{"compound": "Li2AgPb", "space_group": "F-43m", "method": "DFT-PBEsol", "density [g/cm3]": 7.505, "average distance from each atom to its closest neighbor [Å]": 2.870, "lattice parameter a [Å]": 6.628, "average nearest-neighbor distance at the 8-coordinate Pb site [Å]": 2.870, "observed": "a = 6.678 Å (diffraction)"}
{"compound": "CrMnP2", "space_group": "P-3m1", "method": "DFT-PBE", "density [g/cm3]": 5.654, "average distance from each atom to its closest neighbor [Å]": 2.314, "lattice parameter a [Å]": 3.144, "unit-cell parameter c [Å]": 5.793, "average nearest-neighbor distance at the 6-coordinate P site [Å]": 2.322}
{"compound": "ThNi2", "space_group": "Fd-3m", "method": "DFT-r2SCAN", "density [g/cm3]": 12.05, "average distance from each atom to its closest neighbor [Å]": 2.720, "lattice parameter a [Å]": 7.275, "average nearest-neighbor distance at the 6-coordinate Ni site [Å]": 2.572}
{"compound": "rhombohedral gallium aluminum oxide (GaAlO3)", "space_group": "R32, rhombohedral", "system": "ordered R32 structure with 29% unlike-atom pairs", "method": "DFT-PBEsol", "density [g/cm3]": 5.251, "average distance from each atom to its closest neighbor [Å]": 1.887, "lattice parameter a [Å]": 4.888, "unit-cell parameter c [Å]": 26.54}
{"compound": "monoclinic lithium sodium silver selenide (Li2Na3Ag3Se4)", "space_group": "Cm, monoclinic", "method": "DFT-PBE", "density [g/cm3]": 4.132, "average distance from each atom to its closest neighbor [Å]": 2.681, "lattice parameter a [Å]": 15.39, "lattice constant b [Å]": 4.310, "unit-cell parameter c [Å]": 9.258, "β angle of the conventional unit cell [°]": 109.0}
{"compound": "LaSc3N4", "space_group": "Pm-3m", "system": "Imma order with 50% unlike pairs", "method": "DFT-PBE", "density [g/cm3]": 5.045, "average distance from each atom to its closest neighbor [Å]": 2.385, "lattice parameter a [Å]": 4.770}
{"compound": "RuPdPt2Ge4", "space_group": "Pm", "method": "DFT-PBEsol", "density [g/cm3]": 11.72, "average distance from each atom to its closest neighbor [Å]": 2.472, "lattice parameter a [Å]": 5.556, "lattice constant b [Å]": 3.646, "unit-cell parameter c [Å]": 6.213, "β angle of the conventional unit cell [°]": 90.29}
{"compound": "hexagonal Ce-Ga compound CeGa2", "space_group": "P6/mmm, hexagonal", "method": "DFT-PBEsol", "density [g/cm3]": 7.271, "average distance from each atom to its closest neighbor [Å]": 2.700, "lattice parameter a [Å]": 4.250, "average nearest-neighbor distance at the 12-coordinate Ce site [Å]": 3.191, "observed": "a = 4.312, c = 4.316 Å (AlB2 type (C32))"}
{"compound": "tetragonal Pd6GeSi5", "space_group": "P4mm, tetragonal", "method": "DFT-PBEsol", "density [g/cm3]": 8.295, "average distance from each atom to its closest neighbor [Å]": 2.469, "lattice parameter a [Å]": 3.368, "unit-cell parameter c [Å]": 15.03, "average nearest-neighbor distance at the 10-coordinate Pd site [Å]": 2.675}
{"compound": "tetragonal tungstic oxide", "space_group": "P4/nmm, tetragonal", "method": "DFT (LDA)", "density [g/cm3]": 7.034, "average distance from each atom to its closest neighbor [Å]": 1.834, "lattice parameter a [Å]": 5.317, "unit-cell parameter c [Å]": 3.872, "shortest distance between tungsten and a neighbouring atom [Å]": 1.775, "observed": "a = 5.25, c = 3.915 Å (tetragonal, above 700 °C); WO3 (P21/c): density 7.16 g/cm³"}
{"compound": "orthorhombic Fe-Ni compound FeNi2", "space_group": "Cmcm, orthorhombic", "method": "DFT-PBE", "density [g/cm3]": 8.580, "average distance from each atom to its closest neighbor [Å]": 2.483, "lattice parameter a [Å]": 3.544, "lattice constant b [Å]": 10.65, "unit-cell parameter c [Å]": 3.552, "observed": "FeNi2 (awaruite, Pm-3m): density 8.1 g/cm³ (natural mineral, specific gravity, minor Co, S and SiO2)"}
{"compound": "hexagonal titanium germanide (TiGe)", "space_group": "P6_3/mmc, hexagonal", "method": "DFT-r2SCAN", "density [g/cm3]": 4.677, "average distance from each atom to its closest neighbor [Å]": 2.519, "lattice parameter a [Å]": 4.428, "unit-cell parameter c [Å]": 5.039, "average nearest-neighbor distance at the 4-coordinate Ti site [Å]": 2.538, "observed": "TiGe (orthorhombic, Pmm2): density 5.86 g/cm³"}
{"compound": "orthorhombic potassium lanthanum silicide (KLaSi4)", "space_group": "Pmmm, orthorhombic", "method": "DFT-PBEsol", "density [g/cm3]": 3.295, "average distance from each atom to its closest neighbor [Å]": 2.660, "lattice parameter a [Å]": 3.916, "lattice constant b [Å]": 4.411, "unit-cell parameter c [Å]": 8.471, "average nearest-neighbor distance at the 16-coordinate K site [Å]": 3.711}
{"compound": "HfTiI8", "space_group": "P2", "method": "PBE+D3(BJ)", "density [g/cm3]": 5.417, "average distance from each atom to its closest neighbor [Å]": 2.708, "lattice parameter a [Å]": 6.891, "lattice constant b [Å]": 8.238, "unit-cell parameter c [Å]": 7.054, "β angle of the conventional unit cell [°]": 108.1}
{"compound": "tetragonal SnGeTe2", "space_group": "P4/mmm, tetragonal", "method": "DFT-PBEsol", "density [g/cm3]": 6.496, "average distance from each atom to its closest neighbor [Å]": 3.055}
{"compound": "rhombohedral W2TiSi2C5", "space_group": "R3m, rhombohedral", "method": "DFT-PBE", "density [g/cm3]": 7.381, "average distance from each atom to its closest neighbor [Å]": 1.951, "lattice parameter a [Å]": 3.178, "unit-cell parameter c [Å]": 41.04, "average nearest-neighbor distance at the 4-coordinate W site [Å]": 2.037}
{"compound": "orthorhombic barium tin titanium oxide (Ba3SnTi2O9)", "space_group": "Cmmm, orthorhombic", "method": "DFT-PBEsol", "density [g/cm3]": 6.521, "average distance from each atom to its closest neighbor [Å]": 2.145, "lattice parameter a [Å]": 5.691, "lattice constant b [Å]": 17.07, "unit-cell parameter c [Å]": 4.039, "average nearest-neighbor distance at the 12-coordinate Ba site [Å]": 2.849}
{"compound": "rhombohedral mercury ruthenium arsenide (HgRuAs2)", "space_group": "R3m, rhombohedral", "method": "DFT-PBEsol", "density [g/cm3]": 8.077, "average distance from each atom to its closest neighbor [Å]": 2.389, "lattice parameter a [Å]": 3.994, "unit-cell parameter c [Å]": 20.16, "average nearest-neighbor distance at the 4-coordinate Hg site [Å]": 2.647}
{"compound": "tetragonal MnSr2TeO6", "space_group": "I4/m, tetragonal", "method": "DFT-PBEsol", "remark": "not the ground state", "density [g/cm3]": 5.894, "average distance from each atom to its closest neighbor [Å]": 2.095, "lattice parameter a [Å]": 5.612, "unit-cell parameter c [Å]": 8.118, "average nearest-neighbor distance at the 6-coordinate Mn site [Å]": 2.091}
{"compound": "tetragonal Ti-Al-Ru compound TiAlRu2", "space_group": "P4/mmm, tetragonal", "method": "DFT-PBEsol", "density [g/cm3]": 8.418, "average distance from each atom to its closest neighbor [Å]": 2.604, "lattice parameter a [Å]": 3.019, "unit-cell parameter c [Å]": 5.995, "average nearest-neighbor distance at the 14-coordinate Al site [Å]": 2.776}
{"compound": "rhombohedral Pb2ZrTiO6 (PZT 50/50)", "space_group": "R3m, rhombohedral", "method": "DFT-PBEsol", "density [g/cm3]": 8.097, "average distance from each atom to its closest neighbor [Å]": 2.057, "lattice parameter a [Å]": 5.707}
{"compound": "rhombohedral Rh-Ru compound RhRu4", "space_group": "R-3m, rhombohedral", "method": "DFT-PBEsol", "density [g/cm3]": 12.58, "average distance from each atom to its closest neighbor [Å]": 2.638, "lattice parameter a [Å]": 2.665, "unit-cell parameter c [Å]": 32.67, "average nearest-neighbor distance at the 12-coordinate Ru site [Å]": 2.662}
{"compound": "tetragonal Hf4CAs4", "space_group": "I4/mmm, tetragonal", "method": "DFT-PBEsol", "density [g/cm3]": 7.500, "average distance from each atom to its closest neighbor [Å]": 2.485, "lattice parameter a [Å]": 4.586, "unit-cell parameter c [Å]": 21.60, "average As-site bond length (first coordination sphere) [Å]": 2.743}
{"compound": "InP (indium(III) phosphide)", "method": "DFT-r2SCAN", "density [g/cm3]": 4.705, "average distance from each atom to its closest neighbor [Å]": 2.557, "lattice parameter a [Å]": 5.904, "average nearest-neighbor distance at the 4-coordinate In site [Å]": 2.557, "observed": "density 4.787 g/cm³ (300 K), a = 5.87 Å (300 K)"}